DFT results

| Formula | Symmetry | System | observed | Theory | Remark | Result |
|---|---|---|---|---|---|---|
| Sc5As4Se | C2/m | Bi substituting for As (site 2 of 2), 1 in 12 | - | r²SCAN+SOC | doubtful: it includes the strain energy of another functional's geometry | ΔE$_{sub}$ 2.11 eV |
| α-Ti | P6$_3$/mmc | - | - | BLYP | - | DOS within ~0.4 eV of E$_F$ 1.431 states/eV per atom |
| Ca4Bi6O13 | Amm2 | - | band gap = 2.82 eV (powder, diffuse reflectance) | r2SCAN meta-GGA | - | theoretical largest energy gap near the Fermi level 2.275 eV; theoretical E$_{gap}$ (HOMO-LUMO) 2.275 eV |
| WRh$_8$ | I4/mmm | - | - | DFT (PBEsol) | - | formation energy per atom -0.15 eV atom⁻¹ |
| hexagonal ZrO | P-62m | Co substituting for Zr (3-fold site), 1 in 18 | - | r²SCAN+rVV10 | - | DOS within ~0.4 eV of E$_F$ 0.217 states/eV per atom |
| Ba$_2$MgAl$_2$As$_4$ | C2/m | (010) surface plane, d$_{slab}$ = 4.0 Å | - | HSE06 hybrid DFT | - | theoretical smallest valence-to-conduction band gap at the same k-point 1.952 eV |
| Ga$_2$NAs | Cm | neutral vacant Ga site (next to 1 N), 32 atoms per supercell, pure elements as reference | - | DFT (PBEsol) | - | E$_{form}$ 1.17 eV |
| Na$_2$Li$_2$PbSb$_2$ | - | (10-11) film, ~8 Å thick, indexed on the ordered crystal's axes | - | HSE06 hybrid DFT | - | electron affinity χ 3.17 eV |